Simulation summary

Within hybrid DFT (HSE06), VCu3 [Fm-3m] is found to have a volume per atom of 12.1 Å³ per atom. HfAsBi [P4/nmm] was studied in PET-OMat-S (machine-learned potential), where its volume per atom equals 24.2 Å³ per atom. Within DFT (r2SCAN), Ga5Sb3Te3 [Pmm2] is found to have a volume per atom of 30.6 Å³ per atom. Ga2AlAs3 (gallium aluminum arsenide) [P3m1] (pressurized to 2 GPa) was studied in GFN1-xTB (tight binding), where its volume per atom equals 22.5 Å³ per atom. CdCoSnSe4 [I-4] was studied in hybrid DFT (HSE06) (remark: not the ground state), where its volume per atom equals 27.7 Å³ per atom. Within DFT (r2SCAN), the Sc-Ni-Cu compound ScNi4Cu [F-43m] (pressurized to 4 GPa) is found to have a volume per atom of 12.0 Å³ per atom. Within MACE-MPA-0 (machine-learned potential), Ba2PtO4 (barium platinum oxide) [Cmmm] is found to have a volume per atom of 20.1 Å³ per atom. SnTe (tin telluride) [P63/mmc] was studied in r²SCAN-L, where its volume per atom equals 33.1 Å³ per atom. In the lab, SnTe (Fm-3m) shows a volume of 31.55 Å³/atom (diffraction).